Simulation summary

Task: estimate the revPBE+D3 result for MAX-phase AlCr$_2$C.
Answer: v$_L$ 8.42 km/s, transverse sound speed c$_T$ 5.19 km/s and characteristic Debye temperature Θ 774 K
Measurements on it find a longitudinal speed of sound of 7.215 km/s (polycrystal, ultrasonic speeds of sound), a transverse speed of sound of 4770 m/s (211 MAX phase) and a Debye temperature of 644 K (211 MAX phase, from elastic constants).

Q: What does GGA-PBE give for Na3Sn2ClF6 (space group R-3c)?
A: The lattice parameter along the a axis is 5.847 Å and the c-axis lattice parameter is 44.775 Å.
Experiment gives Na3Sn2ClF6 (R-3c) a = 5.741, c = 43.503 Å (296 K, X-ray diffraction).

Task: estimate the r²SCAN result for ferroelectric LiNbO3 (space group R3c).
Answer: cohesive energy per atom 6.10 eV/atom

Q: What does RPBE give for Mn$_7$SiO$_{12}$ (space group I4$_1$/acd) (remark: in the listed cell's axes, as a mean over any domains of the calculated Fdd2 structure)?
A: The stiffness matrix element C11 is 225 GPa, the stiffness matrix element C12 is 104 GPa, the stiffness matrix element C13 is 109 GPa, the stiffness matrix element C33 is 261 GPa, the stiffness matrix element C44 is 70.1 GPa and the stiffness matrix element C66 is 49.2 GPa.

Q: What does LAK give for orthorhombic FeSe$_2$ (remark: in its own antiferromagnetic order)?
A: The net magnetic moment μ is 0.00 μ_B/atom.

Q: What does BLYP give for rock-salt KBr (space group Fm-3m)?
A: The electronic contribution to the dielectric constant is 2.43.
In experiments on KBr (Fm-3m), the electronic permittivity is 2.43 (square of refractive index).

Q: What does r²SCAN give for PbB4O7 (space group Pmn21)?
A: The lattice parameter along the a axis is 10.858 Å, the lattice parameter b is 4.460 Å and the c-axis lattice parameter is 4.249 Å.
Experimentally, it has a = 10.86, b = 4.463, c = 4.251 Å (293 K, diffraction, on the paper's own axes).

Q: What does PBE+D3 give for skutterudite Fe$_4$CeP$_{12}$?
A: The net magnetic moment μ is 0.00 μ_B/atom.

Task: estimate the optB88-vdW result for 2H-SnS2 (space group P-3m1) (remark: without LO-TO splitting).
Answer: highest phonon wavenumber at q = 0 (without LO–TO splitting) 323 cm-1
Experiment gives it a highest zone-centre phonon of 339 cm⁻¹ (single crystal, room-temperature far-infrared reflectivity).

Q: What does SCAN give for CsCl-type NH$_4$Cl (space group P-43m)?
A: The compression modulus is 28 GPa.
When NH4Cl (solid, Pm-3m) is measured, the bulk modulus is 17.8 GPa (298 K, adiabatic).

Q: What does rVV10 give for Sn$_3$Hf$_5$ (space group P6$_3$/mcm)?
A: The lattice parameter along the a axis is 8.479 Å and the c-axis lattice parameter is 5.750 Å.
Experimentally, it has a = 8.333, c = 5.694 Å (X-ray powder diffraction).

Task: estimate the optB86b-vdW result for W$_2$BiSmO$_9$ (space group Pnma) (remark: 4f levels left out).
Answer: calculated E$_g$^dir 3.15 eV

Task: estimate the GGA-PBE result for Fe2(SeO3)3 (space group P63/m).
Answer: volume 15.4 Å^3/atom
Experiment gives Fe2(SeO3)3 (P63/m) a volume of 14.04 Å³/atom (293 K, diffraction).

Q: What does BEEF-vdW give for CdCl$_2$ (space group R-3m)?
A: The volume is 27.5 Å^3/atom.
Experiment gives it a volume of 24.94 Å³/atom (diffraction).

Q: What does r2SCANh give for AlB2-type ScB$_2$?
A: The stiffness matrix element C33 is 410 GPa, the stiffness matrix element C44 is 193 GPa and the stiffness matrix element C66 is 239 GPa.

Q: What does vdW-DF2 give for Bi$_4$Pd$_3$Ce$_3$ (space group I-43d)?
A: The net magnetic moment μ is 0.09 μ_B/atom.

Task: estimate the GGA-PBE result for Th3P4-type La$_3$Te$_4$.
Answer: volume 32.5 Å^3/atom
When it is measured, the volume is 31.79 Å³/atom (diffraction).

Task: estimate the HISS result for rhombohedral SbI3 (space group R-3) (on the r2SCAN+rVV10 structure).
Answer: calculated E$_g$ 2.80 eV
Measurements on SbI3 (R-3) find a band gap of 2.2 eV.

Task: estimate the vdW-DF-cx result for defect stannite In$_2$HgTe$_4$.
Answer: volume 34.5 Å^3/atom
Experiment gives In2HgTe4 (I-4) a volume of 33.81 Å³/atom (diffraction).

Q: What does PBEsol, harmonic, on the crystal relaxed again in that give for TiMnO$_3$-I (remark: without LO-TO splitting)?
A: The highest phonon wavenumber at q = 0 (without LO–TO splitting) is 630 cm-1.
In experiments on it, the highest zone-centre phonon is 684 cm⁻¹ (ilmenite, ceramic, 300 K, Raman spectroscopy).

Task: estimate the r2SCAN+D3 result for 1T-TiS$_2$.
Answer: calculated E$_g$ 0.12 eV
Measurements on it find a band gap of 0.2 eV (approximate, degenerate semiconductor).

Task: estimate the PBE+D3 result for alpha-VNaO$_3$ (space group C2/c).
Answer: E$_f$ -2.32 eV/atom
Measurements on VNaO3 (C2/c) find a formation enthalpy of -1145 kJ/mol (monoclinic, 298 K).

Task: estimate the GGA-PBEsol result for uvarovite (Cr$_2$Ca$_3$Si$_3$O$_{12}$).
Answer: lattice parameter along the a axis 11.969 Å
When Cr2Ca3Si3O12 (Ia-3d) is measured, a = 11.999 Å (garnet, 299 K, X-ray diffraction).

Task: estimate the vdW-DF2 result for CoLuC$_2$ (space group Amm2).
Answer: volume 12.2 Å^3/atom

Q: What does RPBE give for NiLaO$_2$ (space group P4/mmm)?
A: The volume is 13.7 Å^3/atom.

Task: estimate the SCAN result for MgO (space group Fm-3m).
Answer: zone-centre transverse optical phonon frequency 404 cm-1
As measured, MgO (Fm-3m) has a zone-centre TO phonon of 398 cm⁻¹ (rock-salt).

Q: What does HSEsol give for hexagonal GaInO$_3$?
A: The E$_f$ is -1.89 eV/atom.

Q: What does revTPSS give for PbHfO3 (space group Pbam)?
A: The volume is 14.1 Å^3/atom.
Measurements on PbHfO3 (Pbam) find a volume of 13.97 Å³/atom (diffraction).

Q: What does r2SCANh give for HgCr2S4 (space group Fd-3m)?
A: The E$_f$ is -0.92 eV/atom.

Q: What does r2SCAN+rVV10 give for tetragonal Mo$_2$N?
A: The E$_f$ is -0.37 eV/atom.
In the lab, it shows a formation enthalpy of -81.9 kJ/mol (at 298 K, by combustion calorimetry).

Q: What does r2SCANh give for ICl (space group P2$_1$/c)?
A: The E$_f$ is -0.19 eV/atom.
As measured, ICl (P21/c) has a formation enthalpy of -8.4 kcal/mol, or -0.182 eV/atom (298 K).

Task: estimate the r²SCAN result for B₃KO₉Zn₄ (space group P2/c).
Answer: volume 12.6 Å^3/atom
Measurements on it find a volume of 12.70 Å³/atom (diffraction).